wurtzite ZnTe by PET-OMAD-S (machine-learned potential) → volume 28 Å³ per atom [expt.: volume = 27.59 Å³/atom (diffraction)]
hexagonal graphite (C), at 2 GPa by rev-vdW-DF2 → volume 8 Å³ per atom [expt.: C (P63/mmc) at ambient pressure: volume = 8.82 Å³/atom (diffraction)]
rock-salt RbCl by PBEsol+D3 → volume 35 Å³ per atom [expt.: volume = 35.60 Å³/atom (diffraction)]
omega-phase Ti by GGA-PBEsol → volume 16 Å³ per atom [expt.: Ti (P63/mmc): volume = 17.66 Å³/atom (diffraction)]
MgZnSSe (space group P3m1, no. 156), -0.5% biaxial strain in the (0001) plane by DFT-LDA → volume 22 Å³ per atom
Au2S (space group Pn-3m, no. 224) by GGA-PBEsol → volume 24 Å³ per atom [expt.: volume = 21.09 Å³/atom (diffraction)]
CsCl-type ZrRu by GGA-PBEsol → volume 17 Å³ per atom [expt.: volume = 17.21 Å³/atom (diffraction)]
In2AlSb3 (space group I-4m2) by DFT-LDA → volume 32 Å³ per atom
KCu2Se2 (space group I4/mmm, no. 139) by PET-OMAD-S (machine-learned potential) → volume 21 Å³ per atom [expt.: KCu2Se2 (Fmmm): volume = 21.91 Å³/atom (diffraction)]
KTaO3 (space group Pm-3m), -2.4% biaxial strain in the (001) plane by GGA-PBE → volume 13 Å³ per atom [expt.: unstrained KTaO3 (Pm-3m): volume = 12.69 Å³/atom (298 K, diffraction)]
Li2CaGeO4 (space group I-42m) by GGA-PBEsol → volume 11 Å³ per atom [expt.: volume = 10.89 Å³/atom (diffraction)]
Li3As (space group Fm-3m) by r²SCAN (remark: doubtful) → volume 14 Å³ per atom [expt.: Li3As (P63/mmc): volume = 16.27 Å³/atom (diffraction)]
PtCu3 (space group P-6m2, no. 187) by RPBE → volume 14 Å³ per atom
TiAg3 (space group P4/mmm, no. 123) by EAM (force field) → volume 17 Å³ per atom
antifluorite Li2Te (space group Fm-3m, no. 225) by optB88-vdW → volume 24 Å³ per atom [expt.: volume = 22.93 Å³/atom (diffraction)]
PtS (space group P42/mmc, no. 131) by GFN1-xTB (tight binding) (remark: doubtful: it relaxed to a cell whose proportions differ from the given one's by over 8%) → volume 19 Å³ per atom [expt.: volume = 18.36 Å³/atom (diffraction)]